| Crystal | Space group | Case | Functional | Remark | Result | experiment |
|---|---|---|---|---|---|---|
| rhombohedral bismuth indium telluride BiInTe3 | R3m | - | rVV10 | - | enthalpy of formation -0.2 eV atom⁻¹ | - |
| trigonal Sm2CN2O2 | P-3m1 | - | r2SCAN meta-GGA | - | maximum site-projected spin moment 4.917 Bohr magnetons | - |
| rhombohedral W6Fe7 intermetallic | R-3m | - | TASK | - | net spin moment 1.3 μB per atom | - |
| monoclinic BaBiO3 | C2/m | +1.5% uniaxial deformation along [001] | WC | - | volume per atom 17 Å³/atom | unstrained BaBiO3 (C2/m): volume = 16.35 Å³/atom (diffraction) |
| rhombohedral InGa6P4As3 | R3m | - | HSE06 hybrid DFT | - | computed VBM–CBM gap 1.7 eV | - |
| tetragonal CsNa2AsSe4 | I-42m | - | r2SCAN meta-GGA | - | enthalpy of formation -0.9 eV atom⁻¹ | - |
| tetragonal Rb2ZnCl2Br2 | I4/mmm | - | optPBE-vdW | - | volume per atom 31 Å³/atom | - |
| rhombohedral strontium gallium oxide Sr3Ga2O6 | R-3c | - | SevenNet-0+D3(BJ) (machine-learned potential) | - | volume per atom 16 Å³/atom | - |
| rhombohedral bismuth sulfide Bi3S4 | R-3m | - | OFR2 | - | mean density of states in a window of roughly ±0.2 eV centred on EF 0.340 states/eV per atom | - |
| Fe4Sb4Se3S | P1 | at 10 GPa | HSE06 hybrid DFT | - | computed lowest direct bandgap 1.660 eV | - |
| MgCl2 | - | sheet, -0.5% biaxial strain in its plane | DFT (PBEsol) | - | EA 2.1 eV | - |
| monoclinic SnGeSi4N8 | Pm | ε = +1% along [100], all other strain components zero | r2SCAN meta-GGA | doubtful | mh* (harmonic average over directions) 1.370 m_0 | - |